Calculated properties

[r2SCAN+rVV10] Ca2MgWO6 in P21/c: bulk modulus B_0 = 155 GPa
[HSE06, on the structure from r2SCAN+U, of the electrons alone, at long wavelengths] monoclinic V4Mn5O12 in C2/c, #15: birefringence magnitude = 0.126, refraction index = 2.175
[r2SCAN+U] Cs3MoF6 in Fm-3m, (110) surface (remark: perhaps lowered by a distortion): surface energy γ = 0.26 J m⁻²
[r2SCAN with independent particles and HSE06's gap, at long wavelengths] pyrochlore lanthanum stannate: static birefringence Δn (IPA) = 0.000, long-wavelength refractive index (IPA) = 1.98
[r²SCAN] orthorhombic GaCdCuS3 in C222_1, #20, (130) surface plane: surface energy γ = 0.50 J m⁻²
[HSE] tetradymite-type Bi2Te2Se in R-3m, #166 (remark: without spin-orbit coupling): calculated E_g = 0.92 eV [expt.: band gap 0.3 eV]
[r²SCAN] hexagonal MoTiN2 in P6_3/mmc, #194, (10-11) surface plane: surface energy γ = 1.14 J m⁻²
[r²SCAN] orthorhombic HgMg4S5 in Cmc2_1, #36, (110) surface plane: surface energy γ = 0.52 J m⁻²
[HSE] trigonal Zn4MgTe5 in P3m1, #156: electronic contribution to the dielectric constant = 6.74, frequency of the lowest-lying optic mode at the zone centre = 16 cm^-1, top of the phonon spectrum at Γ with the LO–TO correction applied = 296 cm^-1
[r2SCAN with the gap of HSE06, with independent particles] alpha-SrSiO3 in C2/c: highest principal refractive index n_max (λ → ∞) = 1.62, oscillator energy in the single-oscillator model of refractive index dispersion = 13.1 eV
[Boltzmann equation in PET-OMat, on a structure that the potential relaxed and DFT didn't] cubic zinc gallium oxide (ZnGa2O4) in Fd-3m, #227, temperature: 300: relative coherence contribution to the lattice thermal conductivity at 300 K (BTE, machine-learned potential) = 4.00 %, proportion of heat-carrying phonon scattering due to 4-phonon interactions at 300 K (Peierls-Boltzmann equation, machine-learning force field) = 4.0 %, phonon mean-free-path at a normalised accumulated thermal conductivity of 0.5 at 300 K (Peierls–Boltzmann equation, ML interatomic potential) = 106.7 nm, a-axis lattice thermal conductivity at 300 K (BTE, machine-learned potential) = 18.44 W/(m·K), κ_ph,b (300 K, MLIP + BTE) = 18.44 W/(m·K), lattice thermal conductivity along the c axis at 300 K (BTE, MLIP) = 18.44 W/(m·K) [expt.: thermal conductivity 22.1 W/(m K) (single crystal, 295 K, laser flash diffusivity), thermal conductivity 22.13 W/(m K) (spinel, single crystal, 298 K)]
[r2SCAN+U] monoclinic MoZnCuO5 in C2/m, #12: largest site-resolved magnetic moment = 0.70 Bohr magnetons, spontaneous magnetization = 0.00 T, energy of the lowest non-ferromagnetic order relative to the ferromagnetic state = -8 meV per magnetic atom
[r2SCAN+DMFT at 600 K with no U on the anions and a fixed double counting, paramagnetic, from the conductivity under 0.5 eV] La2Fe2Si2N in C2/m: DMFT plasma energy from the partial conductivity sum rule with a cutoff of 0.5 eV = 3.03 eV
[r²SCAN] orthorhombic Sc3CO2 in Immm, #71: magnetization M = 0.00 μB per atom
[r2SCAN+rVV10] shandite-type Pb2Pd3S2, (0001) surface plane: work function φ = 4.59 eV
[GGA-PBEsol] hexagonal Ru3YB2 in P6/mmm, #191, (10-10) surface plane: surface energy γ = 2.49 J m⁻²
[r2SCAN+rVV10] Zr3C2 in R-3m: formation energy = -0.87 eV/atom
[optB86b-vdW] rhombohedral K2CdC2O6 in R-3m, #166: formation energy = -1.70 eV/atom
[r²SCAN] tetragonal aluminium orthophosphate (AlPO4) in I-4, #82: lowest Grüneisen coefficient of Brillouin-zone-centre vibrations with frequencies exceeding 50 cm⁻¹ = -0.25, −∂ln ω/∂ln V of the highest-frequency phonon at Γ = -0.25, frequency shift per unit pressure of the highest Gamma-point phonon = -14.92 cm⁻¹ per GPa, maximum phonon frequency ω_max at the Gamma point (no NAC) = 1118 cm^-1, pressure coefficient of the highest-frequency Raman-active mode = -14.92 cm⁻¹ per GPa, bulk modulus under hydrostatic pressure = 19 GPa
[r²SCAN] cubic BiInTi6 in Pm-3, #200: magnetization M = 0.86 μB per atom
[r²SCAN] hexagonal ThLu3 in P6_3/mmc, #194: photon-energy span of the hyperbolic band = 0.00 eV, C* value in CIELAB colour space = 1, lightness index L* = 81, a* (+ red, − green) = -1, CIELAB yellow-blue coordinate b* = -1, lowest principal plasma energy = 2.52 eV
[r2SCAN+rVV10] orthorhombic phosphoryl tribromide (POBr3) in Pnma, #62, (021) surface plane: surface energy γ = 0.13 J m⁻²
[r²SCAN] MgAs2O4 in P42/mbc, (110) surface: ionization energy = 6.17 eV
[r²SCAN] monoclinic Mg2Si2As3P in C2, #5: r2SCAN-BTE phonon thermal conductivity at 300 K, maximised over all directions = 18.41 W/(m·K)
[r2SCAN+rVV10] monoclinic SnZnCu2Te3S in Cm, #8: modulus of elasticity in shear = 25 GPa, E-modulus = 67 GPa
[r2SCAN+rVV10] Tb5BiTe5 in C2/m, (010) surface: work function φ = 3.40 eV
[r²SCAN] tetragonal Pt5TiP in P4/mmm, #123 (remark: the magnetic order is undecided): largest site-resolved magnetic moment = 0.26 Bohr magnetons, spontaneous magnetization = 0.03 T, abs(P(E_F)) = 20 %, energy of the lowest non-ferromagnetic order relative to the ferromagnetic state = -3 meV per magnetic atom
[r²SCAN] trigonal Sc4Rb2O7 in P-31m, #162: r2SCAN electronic dielectric constant = 3.70
[r²SCAN] tetragonal Al3AgZr12 in P4/mmm, #123: magnetization M = 0.00 μB per atom
[Boltzmann equation in r2SCAN] cubic HfCa6O8 in Fm-3m, #225: coherence fraction κ_C/(κ_P + κ_C) at 300 K from r2SCAN BTE calculations = 4.75 %, anisotropy factor κ_lat(max)/κ_lat(min) at T = 300 K from the BTE with the r2SCAN meta-GGA = 1.00, smallest principal value of the lattice thermal conductivity tensor at 300 K calculated with the r²SCAN functional = 7.50 W/(m·K), average phonon linewidth-to-frequency ratio at 300 K from the Boltzmann transport equation with r2SCAN = 1.77 %, r2SCAN BTE lattice thermal conductivity at 300 K, averaged over x, y and z = 7.53 W/(m·K)
[a fit to the RPA's screening (on r2SCAN's bands)] orthorhombic Ag3AsSe4 in Pmn2_1, #31: inverse range of the dielectric screening = 1.20 Å⁻¹
[r²SCAN] alpha-ThSi2-type lanthanum disilicide: ρ_el-ph (T = 300 K, lowest-resistivity direction) = 21.72 uOhm cm